Computed values

Compound & Space group & Case & experiment & Method & Remark & Maximum zone-center phonon frequency (no LO-TO splitting) [cm⁻¹] \\
\hline
zirconium chromium aluminum nitride (Zr$_4$CrAlN$_2$) & P$\bar{6}$m2, no. 187 & - & - & MACE-MPA-0 (machine-learned potential) & without LO-TO splitting & 414 \\
CsLaTa2O6 & Fm-3m & - & - & DFT (PBEsol) & without LO-TO splitting & 753 \\
B1 C2 Sc2 & I4/mmm, no. 139 & +1.5% biaxial strain in the (001) plane & - & DFT (PBEsol) & without LO-TO splitting & 1327 \\
yttrium tantalate (YTaO$_4$) & P$\bar{4}$m2, no. 115 & at 5 GPa & YTaO4 (C2/c) at ambient pressure: highest zone-centre phonon = 825 cm⁻¹ (powder, Raman at room temperature) & r2SCAN meta-GGA & without LO-TO splitting & 696 \\
Ta-W compound Ta$_8$W & I4/mmm, no. 139 & - & - & PET-MAD-S 1.6 (machine-learned potential) & without LO-TO splitting & 145 \\
ferroelectric lithium niobate & R3c, no. 161 & - & LiNbO3 (R-3): highest zone-centre phonon = 738 cm⁻¹ (powder, Raman scattering) & DFT (PBEsol) & without LO-TO splitting & 877 \\
vanadium molybdenum niobium selenide (VMo$_2$NbSe$_8$) & P2/m, no. 10 & - & - & PET-OMAD-S (machine-learned potential) & without LO-TO splitting & 326 \\
Nb-Ta-Al compound Nb$_2$TaAl & P4/mmm, no. 123 & - & - & PET-OMat-S (machine-learned potential) & without LO-TO splitting & 286 \\